DFT results

r²SCAN run on rock salt yttrium monosulfide finished: volume = 21.1 Å³ per atom [experimental value: volume = 20.65 Å³/atom (diffraction)]
r²SCAN run on SnGe4C [I-4m2, #119] finished: volume = 20.6 Å³ per atom
PBEsol run on RbCdBiBr6 [P312, #149] finished: volume = 37.9 Å³ per atom
PBEsol run on Ba4In3GaBi4 [P3m1, #156] finished: volume = 35.2 Å³ per atom
PBEsol run on Co3PdPtNi3 [Fmmm, #69] finished: volume = 11.6 Å³ per atom
r²SCAN run on Cu2C2N2SeS [Pm, #6] finished: volume = 18.2 Å³ per atom
PBEsol run on FeCo2Ga [Fm-3m, #225] finished: volume = 11.2 Å³ per atom [experimental value: volume = 11.80 Å³/atom (diffraction)]
PBEsol run on CaLaGeSn [C2, #5] finished: volume = 27.7 Å³ per atom
r²SCAN run on ZrNb2MoB4 [C2/m, #12] finished: volume = 12.4 Å³ per atom
MEAM (force field) run on MnFe5Ni6 [C2/m] finished: volume = 11.5 Å³ per atom
PET-OMat-S (machine-learned potential) run on Ti2MoFe [P4/mmm, #123] finished: volume = 14.4 Å³ per atom
rVV10 run on VPt3S2Se6 [Pm, #6] finished: volume = 21.1 Å³ per atom
PBEsol run on Mo4Cr3WMn4Al4 [P-43m, #215] finished: volume = 13.1 Å³ per atom
PET-OMAD-S (machine-learned potential) run on Ga4Al2AsSb5 [C2, #5] finished: volume = 27.6 Å³ per atom
PBEsol run on Ca4N2BrI [R-3m, #166] finished: volume = 20.9 Å³ per atom
PET-OMat-S+D3(BJ) (machine-learned potential) run on W2S3Se [Pc, #7] finished: volume = 18.2 Å³ per atom
MACE-MPA-0 (machine-learned potential) run on Rb2NiBr4Cl2 [I4/mmm] finished: volume = 30.3 Å³ per atom
PET-MAD-S 1.6 (machine-learned potential) run on Pd5Ag [P4/mmm, #123] finished: volume = 15.3 Å³ per atom
EAM (force field) run on TaCo5 [Cmmm, #65] finished: volume = 12.0 Å³ per atom
PET-OMat-S (machine-learned potential) run on TiVWFeCo8 [Cm, #8] finished: volume = 11.4 Å³ per atom
PET-OMAD-S (machine-learned potential) run on Mg4Rh5Ge [P4/mmm, #123] finished: volume = 14.4 Å³ per atom
MACE-MPA-0 (machine-learned potential) run on Pd3Bi [Pmma, #51] finished: volume = 17.9 Å³ per atom
PET-OMat-S (machine-learned potential) run on MoRh3Zn2 [P4/mmm, #123] finished: volume = 14.1 Å³ per atom
SOGGA run on V6Ni3Pt [Amm2, #38] finished: volume = 12.2 Å³ per atom
optPBE-vdW run on Fe4Si3Ge5 [C2, #5] finished: volume = 16.4 Å³ per atom
PET-OMat-S+D3(BJ) (machine-learned potential) run on InGaAs2 [Cmmm, #65] finished: volume = 27.1 Å³ per atom
PET-MAD-S 1.6 (machine-learned potential) run on WPt2Cu [P4/mmm, #123] finished: volume = 14.5 Å³ per atom
HSE06 run on TaNb3S8 [Immm] finished: volume = 20.1 Å³ per atom
PBEsol run on zircon-type ytterbium orthovanadate finished: volume = 12.8 Å³ per atom [experimental value: volume = 12.87 Å³/atom (diffraction)]
PBEsol run on SrPt2In3 [Cmcm] finished: volume = 21.9 Å³ per atom
r²SCAN run on SrSiS3 [Pm-3m, #221] finished: volume = 20.2 Å³ per atom
r2SCAN+D4 run on Lu4SO7 [Cm, #8] finished: volume = 13.2 Å³ per atom